DFT results

r2SCAN meta-GGA predicts that the alpha-molybdenum monoboride (114) surface has an electron work function of 4.47 eV.
r2SCAN meta-GGA gives the half-Heusler yttrium platinum antimonide (111) surface (remark: may be polar) a surface energy of 1.48 J/m^2.
r2SCAN meta-GGA gives otavite (cadmium(II) carbonate) a static dielectric constant κ of 9.8.
HSE06+D3 gives GeIBr (P3m1, trigonal) a calculated minimum direct band gap of 2.75 eV, a calculated E_g (with SOC) of 2.59 eV, a D_calc of 4.98 g cm⁻³ and a formation energy with respect to competing phases of 10 meV atom⁻¹.
r2SCAN meta-GGA predicts that Y2GaGe2 (Immm, orthorhombic) has a ρ(300 K) for 8 nm × 8 nm wire (r2SCAN, SOC-corrected where applicable) of 30.1 micro-ohm cm, a τ_Drude (300 K, r2SCAN, SOC-corrected where applicable) of 7.5 fs, a r2SCAN Ziman electron-phonon resistivity at 77 K, SOC-corrected where applicable of 5.94 micro-ohm cm, a Drude plasma energy at the r2SCAN level, with any correction for the spin-orbit interaction of 4.42 eV, a d ln ρ_e-ph/dT at T = 300 K (r2SCAN, SOC-corrected where applicable) of 0.354 % per K and a maximum-to-minimum directional resistivity ratio of 2.85.
r2SCAN meta-GGA predicts that the (001) surface of Ba3Ag3Cd8 (Immm) has an electron work function of 2.70 eV.
Meep, on r2SCAN predicts that La2Zn6Ge3 (P-62m, hexagonal) has a wire-grid polarisation extinction ratio for 365 nm light of 34.7 dB and a transmittance of the wire-grid polariser at a wavelength of 365 nm of 68 %.
PBEsol, with HSE06's band energies gives Rb2GeTeO6 (R3, rhombohedral) a weighted hole mobility μ(m*_DOS/m_e)^(3/2) of 62 cm² V⁻¹ s⁻¹ and a hole mobility perpendicular to the c axis in a tetragonal, trigonal or hexagonal crystal of 1 cm² V⁻¹ s⁻¹.
r2SCAN meta-GGA gives Sc5SbS4 (Immm, orthorhombic) a mean atomic volume of 19.2 A^3/atom.
Experimentally, CdP2 (P43212) has a band gap of 2.02 eV (single crystal, 293 K). HSE06 hybrid DFT gives CdP2 (Pna21) a calculated minimum direct band gap of 2.46 eV.
HSE06 with spin-orbit coupling where it matters, averaged at 300 K, over all directions gives In3AsSe2S (Pmn21, orthorhombic) an average effective mass of holes with the HSE06 hybrid functional of 1.00 m0.
When Fe3Si (Fm-3m) is measured, the ordered moment is 1.35 μB (DO3 ordered, for Fe, polarized neutron diffraction) and the saturation magnetisation is 1.24 T. r2SCAN meta-GGA gives D03 triiron silicide a maximum local magnetic moment of 2.65 Bohr magnetons, a magnetic polarization J of 1.72 T and a ferromagnetic stabilization energy relative to the lowest competing magnetic order of 80 meV per magnetic atom.
Measurements on Sc2Si2O7 (C2/m) find a thermal conductivity of 9.3 W/(m K) (polycrystal, 295 K, steady-state thermoreflectance). r2SCAN meta-GGA gives scandium pyrosilicate (Sc2Si2O7) (P21/c, monoclinic) a lattice thermal conductivity along the a axis at 300 K from the Boltzmann transport equation with r2SCAN of 7.98 W/m-K, a b-axis lattice thermal conductivity at 300 K from the Boltzmann transport equation with r2SCAN of 7.55 W/m-K, a c-axis phonon thermal conductivity κ_ph at T = 300 K (Boltzmann transport equation, r²SCAN meta-GGA) of 8.22 W/m-K, a thermal-conductivity-weighted median phonon mean free path at 300 K from r2SCAN BTE calculations of 48.4 nm, a directionally averaged lattice thermal conductivity κ_l at 300 K for a monoisotopic composition (Peierls–Boltzmann equation, r2SCAN) of 7.98 W/m-K and a 4-phonon to total scattering rate ratio for heat-carrying modes (phonon BTE, r2SCAN, 300 K) of 9.0 %.
r2SCAN meta-GGA gives Cd3ZnO4 (Pmn21) a heat of formation of -1.29 eV per atom.
When CdSe (F-43m) is measured, the band gap is 1.7 eV (sphalerite, 300 K, direct). G0W0 from r2SCAN predicts that zinc-blende cadmium(II) selenide (F-43m, cubic) (gap: G0W0, wavelength: 589, thickness: 50) has a calculated target G0W0 bandgap for the scissors-shifted spectrum of 1.73 eV.
r2SCAN meta-GGA gives Hf3SiO8 (P-43m, cubic) a D_calc of 9.20 g cm⁻³, a formation energy with respect to competing phases of 69 meV atom⁻¹ and an E_coh of 7.43 eV per atom.
r2SCAN meta-GGA predicts that Hf2Pd (I4/mmm, tetragonal) (wavelength: 633, thickness: 10) has a smallest principal value of ħω_p of 4.61 eV, a middle principal plasma frequency normalised by the highest of 1, a reflectance (633 nm) of 62 %, a Q_LSP (−ε′/ε″) at 633 nm of 0.08, a perceptual lightness L* of 80 and an a* (CIE 1976 L*a*b*) of 3.
r2SCAN+rVV10 predicts that zinc diazide (Zn(N3)2) (P21/c, monoclinic) (remark: with a line 84% as strong at 134 cm⁻¹) has a Raman shift of the strongest line from 120 to 400 cm⁻¹ of 146 cm^-1.
AMSET without the carriers' screening of phonons (r2SCAN's bands fitted to HSE06's, with spin-orbit coupling) gives PbSnTe2 (R-3m) a POP share of the total electron scattering rate at 600 K (pure crystal) of 97 %, a ratio of the maximum n-type power factor along the best axis to the worst-axis power factor at the same carrier concentration (AMSET, 600 K) of 1.0, a maximum n-type power factor along the best axis at 600 K (AMSET) of 20.9 μW/(cm K²), an electrical conductivity at an electron concentration of 10¹⁹ cm⁻³ and 600 K (AMSET) of 650 S/cm and an electron mobility at n = 10¹⁹ cm⁻³ and 600 K (AMSET) of 385 cm² V⁻¹ s⁻¹.
r2SCAN+rVV10 gives the wurtz-stannite Ag2HgGeS4 (010) surface (Pmn21, orthorhombic) an ionisation energy of 5.64 eV.
When Na2ZnSiO4 (Pc) is measured, the volume is 12.51 Å³/atom (diffraction). r2SCAN+rVV10 gives sodium zinc orthosilicate (Na2ZnSiO4) (Pc, monoclinic) a mean atomic volume of 12.3 A^3/atom.
r2SCAN meta-GGA predicts that the NaNi4H8 (001) surface (I-4m2, tetragonal) (spin polarisation off) (remark: perhaps lowered by a distortion) has a surface energy of 0.54 J/m^2.
r2SCAN+U predicts that VP2O7 (P21, monoclinic) has a compression modulus of 71 GPa.
Boltzmann transport at a constant relaxation time (r2SCAN's bands fitted to HSE06's, with spin-orbit coupling) gives K2PbIn2O6 (C2/m) (temperature: 900, bands: hse06, doping: 19) a thermoelectric power from the band structure alone for 10¹⁹ holes/cm³ at 900 K of 707 μV K⁻¹, a hole conductivity effective mass at 900 K and a carrier concentration of 10¹⁹ cm⁻³ of 5.53 m0, a Fermi surface complexity factor at a hole concentration of 10¹⁹ cm⁻³ and 900 K of 1.8, a maximum p-type power factor at 900 K (τ = 10 fs) of 47.5 μW/(cm K²), a p-type PF_max (best axis, 900 K, τ = 10 fs) of 68.1 μW/(cm K²) and a thermoelectric power factor (PF) anisotropy ratio, best/worst axis, with hole doping optimised for the best axis (T = 900 K) of 9.1.
r2SCAN+U predicts that La2Ni2O5 (C2/c, monoclinic) (remark: without scattering by spins) has a r2SCAN+U phonon thermal conductivity in the a direction at 300 K from Boltzmann transport theory of 3.36 W/m-K, a b-axis lattice thermal conductivity κ_l at T = 300 K from Boltzmann transport theory at the r²SCAN+U level of 2.44 W/m-K, a κ_L along c at 300 K (r2SCAN+U, phonon BTE) of 2.99 W/m-K, a largest principal value of the r2SCAN+U BTE lattice thermal conductivity tensor at 300 K of 3.39 W/m-K and a directionally averaged isotopically pure lattice thermal conductivity κ_lat at 300 K from the Boltzmann transport equation with r²SCAN+U of 2.94 W/m-K.
rev-vdW-DF2 predicts that tetratin triphosphide (Sn4P3) (R-3m, rhombohedral) has a heat of formation of -0.08 eV per atom.
HSE06 hybrid DFT gives Rb2MnCl6 (Fm-3m, cubic) a calculated electronic band gap of 2.17 eV.
r2SCAN+rVV10 predicts that Ba6BiP3 (P21/m) has a heat of formation of -1.22 eV per atom.
phonons at Γ and the response to a field (r2SCAN) gives chalcopyrite LISe an AMSET input static dielectric constant ε_0 of 8.3 and an effective polar-optical-phonon (POP) energy of 28 meV.
r2SCAN, harmonic gives TiSnO4 (Cmmm, orthorhombic) a highest zone-centre mode frequency from r²SCAN, neglecting LO–TO splitting of 785 cm^-1, a largest imaginary phonon frequency (r2SCAN, given as negative, 0 if none) of -104 cm^-1, a r2SCAN frequency of the lowest optical mode at Γ (negative values denote imaginary frequencies) of -104 cm^-1, a highest r2SCAN phonon frequency of 810 cm^-1 and a lowest phonon frequency at cell-doubling wave vectors from r2SCAN (negative values denote imaginary modes) of -93 cm^-1.
r2SCAN meta-GGA gives the (001) surface of lithium aluminum diselenide (LiAlSe2) (Pna21, orthorhombic) (remark: perhaps lowered by a distortion) a surface energy of 0.57 J/m^2.
r2SCAN meta-GGA predicts that Ag2InAlO4 (P-3m1, trigonal) has a heat of formation of -1.61 eV per atom.